Computed values

| crystal | space group | case | measured | method | result |
|---|---|---|---|---|---|
| cubic PdAl | Pm-3m | with the lattice vectors of PdCu | - | DFT-PBEsol | mean nearest-neighbour (NN) spacing 2.571 Å; ⟨d_NN⟩ (Al site, 8-fold coordination) 2.571 Å |
| NaLiI2O6 | Pc | - | - | PBE+rVV10L | m_e* 0.83 m0 |
| MgHg5Se3Te3 | P3m1 | on the lattice of MgCd5Se3Te3 | - | DFT-PBEsol | mean nearest-neighbour (NN) spacing 2.679 Å; ⟨d_NN⟩ (Hg site, 4-fold coordination) 2.729 Å |
| orthorhombic V2GeO4F2 | Pnma | (100) plane strained biaxially by -2% | unstrained V2GeO4F2 (Pnma): volume = 11.33 Å³/atom (diffraction) | DFT-r2SCAN | volume 11 Å3/atom |
| MnFe2Pd4Ni5 | Pmm2 | -2% biaxial strain in the (001) plane | - | DFT-PBEsol | net magnetization 1.2 Bohr magnetons per atom |
| cubic Cs2KInI6 | Fm-3m | (001) plane strained biaxially by -2.4% | - | DFT-PBE | calculated smallest valence-to-conduction band gap at the same k-point 1.165 eV |
| tetragonal NbSF2 | P4/mmm | (001) biaxial strain, ε_∥ = -4.5%, ε_⊥ = 0 | - | SevenNet-l3i5 (machine-learned potential) | E(ε) − E(0) 72.56 meV atom⁻¹; mean in-plane normal stress in the tension-positive convention -14.08 GPa |
| ZrW3C4 | R-3m | on the lattice of ZrNb3C4 | - | DFT-PBE | electronic DOS in a window of about ±0.2 eV centered on the Fermi energy 0.449 states/eV per atom |
| monoclinic ordered Sn0.5Ge0.5 | P2 | - | - | GFN1-xTB (tight binding) | volume 20 Å3/atom |
| Al3P2Sb | P3m1 | - | - | PET-MAD-S 1.6 (machine-learned potential) | bulk modulus B_0 68 GPa |
| rhombohedral Li4AgInSn2 | R-3m | - | - | PET-OMat-S (machine-learned potential) | lowest q = 0 optical phonon frequency ν_opt (minus sign if imaginary) 51.83 cm⁻¹ |
| cubic Rh2Sb | Fm-3m | - | - | optB86b-vdW | bulk modulus B_0 171 GPa |